Hf5Ge3 (P63/mcm): theory against experiment

Lattice constant c
- calculated, r2SCAN: 5.525 Å
- calculated, PBE: 5.569 Å
- calculated, PBEsol: 5.501 Å
- expt.: 5.542 Å (polycrystal, powder X-ray diffraction)
- expt.: 5.543 Å (polycrystal, powder X-ray diffraction)
- expt.: 5.549 Å

Resistivity at 300 K
- calculated, PBEsol with spin–orbit coupling: 39 μΩ cm
- calculated, r2SCAN: 37 μΩ cm
- expt.: 190 μΩ cm (polycrystal, 293 K, four-probe)
- expt.: 127.7 μΩ cm

Band gap
- calculated, r²SCAN+rVV10: 0.00 eV
- calculated, MVS: 0.00 eV
- calculated, PBEsol: 0.00 eV
- calculated, r2SCAN: 0.00 eV
- calculated, AM05: 0.00 eV
- calculated, PBE: 0.00 eV
- calculated, v2-sregTM: 0.00 eV
- expt.: 0 eV (metallic, no gap)

Lattice constant a
- calculated, PBE: 8 Å
- calculated, PBEsol: 7.918 Å
- calculated, r2SCAN: 7.943 Å
- expt.: 7.865 Å (polycrystal, powder X-ray diffraction)
- expt.: 7.9 Å (hexagonal)
- expt.: 7.941 Å (D8_8)
- expt.: 7.938 Å